{"formula": "Ge7SeTe6", "sg": "R3", "xc": "PBEsol", "remark": "without LO-TO splitting", "top zone-centre optical mode [cm-1]": 170}
{"formula": "Z phase (NbCrN)", "xc": "PBEsol", "density of states N(E) averaged over approximately E_F ± 0.2 eV [states/eV per atom]": 0.391}
{"formula": "BN", "sg": "P-6m2, no. 187", "xc": "HSE06@PBE", "computed E_g [eV]": 5.63, "experiment": "optical gap = 6.04 eV (deep-UV cryogenic micro-photoluminescence of the exciton)"}
{"formula": "Ga2Al2PAs3", "sg": "Cm, no. 8", "case": "uniaxial strain ε = -1% along [100]", "xc": "PBE+D4", "volume [Å³ per atom]": 22.1}
{"formula": "CaPb3I8", "case": "two-dimensional structure, biaxial in-plane strain ε = +1.5%", "xc": "PBE", "electron affinity χ [eV]": 3.83}
{"formula": "H4CoO2BrCl", "sg": "Cm", "case": "spins alternating (110) planes", "xc": "HSE06", "computed E_g [eV]": 4.11}
{"formula": "ordered Sn0.5Si0.5O2", "sg": "Cmmm, no. 65", "case": "biaxially strained by -2% in the (001) plane", "xc": "PBE", "ε_s": 14.6}
{"formula": "CoNiCu2", "sg": "Pmm2, no. 25", "xc": "PBE", "net magnetization [Bohr magnetons per atom]": 0.50}